DFT results

When Hg on the Zn site in ordered Cd0.75Zn0.25Se (Pmm2) (1 out of 4) is calculated with M11, the computed widest gap near the Fermi level is 5.992 eV and the computed gap between filled and empty levels is 5.992 eV. When Ge substituting for Si in MgZnSiO4 (C2/m) (1 in 4) is calculated with WC, the computed widest gap near the Fermi level is 3.007 eV and the computed gap between filled and empty levels is 3.007 eV. When Ba on the Rb site in H4PdRb2 (I4/mmm) (1 out of 8) is calculated with HSE06 hybrid DFT, the computed widest gap near the Fermi level is 3.441 eV and the computed gap between filled and empty levels is 0.000 eV. We ran HSE06 hybrid DFT on AgCuGa2Se2Te2 (C2) and found that its computed widest gap near the Fermi level is 1.221 eV and its computed gap between filled and empty levels is 1.221 eV. We ran r2SCAN0 on In substituting for Si (site 3 of 4) in 8H-SiC (P63mc) (12.5% In) (remark: doubtful: a missing or small moment may come from starting with too little spin, or none) and found that its computed widest gap near the Fermi level is 0.602 eV, its net spin moment of the cell is 0.000 μB and its largest spin moment on one atom is 0.000 μB. Measurements on undoped SiC (8H, P63mc) find a band gap of 2.86 eV (indirect, exciton gap). We ran DSH on Pb substituting for Ga in LiGaI4 (I-4) (1 in 5) and found that its computed widest gap near the Fermi level is 2.493 eV, its computed gap between filled and empty levels is 1.898 eV, its net spin moment of the cell is 1 μB and its largest spin moment on one atom is 0.176 μB. When S substituting for O (next to 1 Ge) in CaTiGeO5 (C2/c) (1 in 20) is calculated with r2SCAN+rVV10, the computed widest gap near the Fermi level is 2.956 eV and the computed gap between filled and empty levels is 2.956 eV. When a neutral In monovacancy in ordered In0.25Ga0.25Al0.5N (Amm2) (32-atom simulation cell) is calculated with SCAN+rVV10 (remark: doubtful), the computed widest gap near the Fermi level is 0.443 eV. When CsF3Ni (R3m) is calculated with HSE06 hybrid DFT, the computed widest gap near the Fermi level is 6.152 eV, the computed gap between filled and empty levels is 6.152 eV and the largest spin moment on one atom is 1.780 μB. Experimentally, CsF3Ni (P63/mmc) has an ordered moment of 2.26 μB (for Ni, neutron diffraction). When ordered In0.5Al0.5P0.375As0.625 (Cm) is calculated with HSE06 hybrid DFT, the computed widest gap near the Fermi level is 1.691 eV and the computed gap between filled and empty levels is 1.691 eV. We ran MVS on Ru substituting for Si in ilmenite-type ZnSiO3 (R-3) (1 in 8) and found that its computed widest gap near the Fermi level is 2.082 eV and its computed gap between filled and empty levels is 0.608 eV. We ran TASK on a neutral S interstitial in Pb7STe6 (C2/m) (42-atom cell) and found that its computed widest gap near the Fermi level is 1.474 eV and its computed gap between filled and empty levels is 1.474 eV. When W on the Ga site (site 2 of 2) in CaGa4O7 (C2/c) (1 out of 8) is calculated with PBE0, the computed widest gap near the Fermi level is 3.187 eV, the computed gap between filled and empty levels is 1.967 eV, the net spin moment of the cell is 1 μB and the largest spin moment on one atom is 0.463 μB. When an isolated sheet of S2Sb is calculated with DFT (PBEsol), the computed widest gap near the Fermi level is 1.267 eV and the computed gap between filled and empty levels is 1.267 eV. When Ce substituting for Sr in cubic SrTiO3 (Pm-3m) (12.5% Ce) is calculated with RS-DDH (remark: doubtful: the moment doesn't fit the electron count, so bands are partly filled on this k-mesh), the computed widest gap near the Fermi level is 1.895 eV, the computed gap between filled and empty levels is 0.000 eV, the net spin moment of the cell is 1.25 μB and the largest spin moment on one atom is 0.965 μB. Measurements on undoped SrTiO3 (Pm-3m) find a band gap of 3.2 eV (bulk). We ran HSE06 hybrid DFT on Mg2AgInS4 (I-42m) and found that its computed widest gap near the Fermi level is 2.863 eV and its computed gap between filled and empty levels is 2.863 eV.